Computed values

Calculations on Al4CuRu (P4/nmm, No. 129) with PET-OMat-S (machine-learned potential) yield a lowest Γ-point phonon frequency excluding acoustic modes (imaginary reported as negative) of 24.04 cm^-1.
Calculations on the (11-20) facet of AgLi3PCl (R3m, No. 160) (slab thickness = 10.6 Å) with HSE06@PBE yield a computed energy gap of 2.3 eV.
With SCAN, we obtain for V3C2F (P-4m2, No. 115) a mean density of states in a window of roughly ±0.4 eV centred on E_F of 0.557 states/eV per atom, a DOS spin polarization near E_F of 13.16 % and a maximum spin magnetic moment on a single atom of 1.227 μ_B.
With DFT (PBE), we obtain for neutral Pb_Mg in Pb2MgSSe2 (P-3m1, No. 164) (24-atom supercell, elemental reference states) a formation enthalpy of 1.5 eV.
With DFT (r2SCAN), we obtain for Cr2ZnO4 (I4_1/amd, No. 141) a cell parameter a of 5.915 angstrom and a lattice parameter c of 8.268 angstrom. In the lab, Cr2ZnO4 (I41/amd) shows a = 5.888, c = 8.309 Å (5.4 K, synchrotron X-ray powder diffraction).
Calculations on Y substituting for Hf (6-fold site) in Hf2S2SeTe (P3m1) (1 in 8) with optB88-vdW (remark: doubtful: it includes the strain energy of another functional's geometry) yield a substitutional energy of -0.4 eV.
With DFT (PBEsol), we obtain for the (1 1 0) facet of rock-salt AgCl (slab thickness = 3.9 Å) an avg. NN distance r_NN of 2.533 angstrom, a slab thickness d between the centres of the outermost atoms of 2.261 angstrom and a separation of the closest pair of atoms of 2.533 angstrom.
With DFT (r2SCAN), we obtain for neutral Al_Ga in Al2GaN3 (P3m1, No. 156) (+2% equibiaxial strain in (0001) ∥ cubic {111}, supercell size: 24 atoms, pure elemental reservoirs) (remark: doubtful: it includes the strain energy of another functional's geometry) a formation enthalpy of -1.9 eV.
Calculations on a (010)-oriented film of SnHfO4 (film thickness ca. 7 Å, Miller indices {100} in the underlying tetragonal lattice, Se substitution at the outermost O positions) with DFT (PBEsol) yield a valence band maximum below the vacuum level of 5.8 eV.
Calculations on Sb substituting for Ge (site 2 of 4) in Ti9WGe6 (Amm2) (1 in 12) with SevenNet-0 (machine-learned potential) yield a substitutional energy of 0.8 eV.
With DFT (PBE), we obtain for Ga_Zn in ordered LiZnAs0.75P0.25 (P-43m, No. 215) (x_Ga = 12.5%) a cell parameter a of 5.954 angstrom, a mean distance between the dopant and its 4 nearest neighbours of 2.596 angstrom and a volumetric strain based on volume per atom of 1.972 %.
With MEAM (force field), we obtain for the (10-10) facet of L11 CuPt (R-3m, No. 166) (slab thickness = 4.7 Å) an E_surf of 1.7 J/m².
With DFT (PBEsol), we obtain for the (1 0 0) facet of ordered Al0.75In0.25 (I4/mmm, No. 139) (slab thickness = 10.5 Å) a work function φ of 4.3 eV.
With DFT (PBE), we obtain for a freestanding sheet of WZnO4 (C2/c, No. 15) (2-layer-thick film) an electron affinity χ of 4.3 eV.
With DFT (PBE), we obtain for the (11-20) facet of FeLiRb2F6 (P-3m1, No. 164) (slab thickness = 9.1 Å) a valence band maximum below the vacuum level of 5.8 eV.
Calculations on the (1 1 0) facet of chalcopyrite GaCuS2 (I-42d, No. 122) (slab thickness = 7.5 Å) with DFT (PBE) yield an electron affinity χ of 3.9 eV.
With DFT (PBE), we obtain for a neutral P vacancy (next to 3 Al and 1 Ga) in GaAl6BP8 (P-42m) (32-atom cell, from the pure elements) a formation enthalpy of 3.6 eV.
Calculations on neutral Au_Pt in L12 Au3Pt (Pt-rich case, periodic cell with 32 atoms) with DFT (PBE) (remark: doubtful: it includes the strain energy of another functional's geometry) yield a formation enthalpy of -0.3 eV.
Calculations on a neutral Zn vacancy in ZnCdTi2O6 (R3) (40-atom cell) with DFT (r2SCAN) yield a net spin magnetic moment per cell of 2 μ_B and a maximum spin magnetic moment on a single atom of 0.139 μ_B.
Calculations on the (1 0 0) facet of Pd2CaP2 (I4/mmm, No. 139) (slab thickness = 8.2 Å) with DFT (PBEsol) yield an E_surf of 1.1 J/m².
With GFN1-xTB (tight binding), we obtain for a neutral Se-on-W antisite (next to 2 S and 4 Se) in NbW3S4Se4 (Pm) (24-atom cell) a mean density of states in a window of roughly ±0.4 eV centred on E_F of 0.431 states/eV per atom.
With DFT (PBE), we obtain for the (11-20) facet of ordered Cd0.5Zn0.5Se0.5Te0.5 (R3m, No. 160) (slab thickness = 10.5 Å) (remark: doubtful: it includes the strain energy of another functional's geometry) an E_surf of 0.1 J/m².
Calculations on TiLi2O3 (C2/c, No. 15) with revPBE yield a computed energy gap of 2.5 eV.
Calculations on ordered ZnS0.25Se0.25Te0.5 (P3m1, No. 156) with HSE06@PBE yield a computed energy gap of 1.3 eV.
Calculations on neutral Ca_Li (next to 3 Li and 3 Si) in MgCaLi4Si2 (R3m, No. 160) (32-atom supercell, elemental reference states) with DFT (r2SCAN) (remark: doubtful: it includes the strain energy of another functional's geometry) yield a formation enthalpy of 0.5 eV.
Calculations on BiSnSbTe4 (R3m, No. 160) with PET-OMat-S (machine-learned potential) (remark: doubtful: it includes the strain energy of another functional's geometry) yield a formation energy per atom of -0.2 eV per atom.
Calculations on MoTiN2 (P-6m2, No. 187) with DFT (PBEsol) yield a mean density of states in a window of roughly ±0.4 eV centred on E_F of 0.334 states/eV per atom.
Calculations on the (0 1 0) facet of NiPdFe (Imm2, No. 44) (slab thickness = 7.0 Å) with DFT (PBEsol) yield a work function φ of 4.6 eV.
Calculations on MgSiO3 (C2/m, No. 12) with DFT (PBEsol) yield a static k value of 12. In experiments on MgSiO3 (enstatite, Pbca), the static permittivity is 8 (typical rounded value, at MHz to GHz).
With DFT (PBEsol), we obtain for the (0 1 0) facet of ordered W0.5Mo0.5 (Cmmm, No. 65) (slab thickness = 11.2 Å) (remark: doubtful: it includes the strain energy of another functional's geometry) an E_surf of 3.5 J/m².
Calculations on Ni2Co2Fe (I4/mmm, No. 139) with PET-OMat-S (machine-learned potential) yield a formation energy per atom of 0.0 eV per atom.
With DFT (PBEsol), we obtain for N substituting for C in ZrC (P63/mmc) (1 in 16) (remark: doubtful) a substitutional energy of -2.9 eV.